HSE12s gives U3O8 (space group Cmmm) (started as Cmmm) a largest spin moment on one atom of 0.851 μB.
PBEsol gives orthorhombic MgV2O5 (space group Cmcm) a largest spin moment on one atom of 0.984 μB.
r2SCAN+D3(BJ)-ATM predicts that triclinic C10H12Br2CuN4O2 (space group P-1) has a largest spin moment on one atom of 0.557 μB.
BEEF-vdW predicts that rhombohedral CoSnO3 (space group R-3) (-2% uniaxial strain along [0001]) has a largest spin moment on one atom of 2.613 μB, an energy relative to the unstrained cell of 2.460 meV/atom and a uniaxial stress, positive in tension of -3.078 GPa.
r2SCAN0 gives triclinic C14H10Br4FeS9 (space group P-1) a largest spin moment on one atom of 4.102 μB.
TASK predicts that InFeB2O6 (space group R-3) (spins parallel) has a largest spin moment on one atom of 4.317 μB.
M06-SX predicts that rhombohedral Zn2CrAl3O8 (space group R-3m) has a largest spin moment on one atom of 2.986 μB.
PBEsol gives trigonal K2LiTiCl6 (space group P-3m1) a largest spin moment on one atom of 0.823 μB.
vdW-DF-cx predicts that orthorhombic Na3VSe4 (space group Imm2) (on the lattice of Ag3VSe4) has a largest spin moment on one atom of 0.211 μB.
HSE06 predicts that rhombohedral NiGaSi2O6 (space group R3) (R3 order with 46% unlike pairs) has a largest spin moment on one atom of 1.592 μB.
HSE06 predicts that orthorhombic SbNiO3 (space group Pnma) (remark: not the ground state) has a largest spin moment on one atom of 1.711 μB.
PBEsol+SOC gives monoclinic Cu2MnSiS3Se (space group Cm) (at 7.5 GPa) a largest spin moment on one atom of 4.116 μB and a largest orbital moment on one atom, in size of 0.005 μB.
PBE+U gives orthorhombic Eu4Pd5P5 (space group Cmcm) a largest spin moment on one atom of 6.700 μB.
r2SCAN+rVV10 predicts that trigonal Mn2Ga2S5 (space group P-3m1) (spins ferromagnetic) has a largest spin moment on one atom of 4.433 μB.
PBEsol+SOC gives trigonal BaFeIrO6 (space group P312) (at 1.5 GPa) a largest spin moment on one atom of 1.578 μB and a largest orbital moment on one atom, in size of 0.061 μB.
vdW-DF predicts that monoclinic CrMn2I6 (space group C2/m) (+1% biaxial strain in the (001) plane, other dimensions held) has a largest spin moment on one atom of 4.500 μB.
HLE16 gives orthorhombic CuMoO4 (space group Cmcm) (+0.8% uniaxial strain along [100]) a largest spin moment on one atom of 0.495 μB.
HSE06 gives MnAsS4 (space group C2/m) (spins up-up-down) a largest spin moment on one atom of 3.156 μB.
rMS-RPBEl gives SrCr2O5 (space group P21/m) a largest spin moment on one atom of 1.893 μB.
PBEsol+SOC predicts that tetragonal CuNb2O6 (space group P42/mnm) has a largest spin moment on one atom of 0.588 μB and a largest orbital moment on one atom, in size of 0.056 μB.
r2SCAN+rVV10 predicts that orthorhombic VSnO4 (space group Pmc21) has a largest spin moment on one atom of 0.881 μB.
HSE06 gives monoclinic FeOI (space group P2/c) a largest spin moment on one atom of 4.040 μB.
SOGGA gives rhombohedral NiCl3 (space group R-3) a largest spin moment on one atom of 0.679 μB.
LDA predicts that triclinic MgCoCl3I (space group P1) has a largest spin moment on one atom of 2.426 μB.
HSE06 predicts that orthorhombic CoC4N2H4F2 (space group Cmmm) (remark: not the ground state) has a largest spin moment on one atom of 2.757 μB.
BEEF-vdW gives monoclinic Mg2CrTaN4 (space group P2/m) a largest spin moment on one atom of 2.500 μB.
r²SCAN predicts that rhombohedral CuVF6 (space group R-3) (on the lattice of CrVF6) has a largest spin moment on one atom of 0.000 μB.
r²SCAN predicts that a 2D sheet of FeOCl (remark: not the ground state) has a largest spin moment on one atom of 4.114 μB.
Measurements on CuCl2 (monoclinic layered, C2/m) find an ordered moment of 0.5 μB (for Cu, 2 K, neutron powder diffraction). MN15 predicts that monoclinic CuCl2 (space group P21/c) has a largest spin moment on one atom of 0.587 μB.
optPBE-vdW gives triclinic C6H16CoN10O8 (space group P-1) (+3.6% biaxial strain in the (001) plane, other dimensions held) a largest spin moment on one atom of 2.647 μB.
HSE06 gives tetragonal BaCaMnCoO5 (space group I4/mmm) (+2% uniaxial strain along [001], other dimensions held) a largest spin moment on one atom of 3.526 μB.
HSE06 gives wolframite-type MnMoO4 a largest spin moment on one atom of 4.509 μB.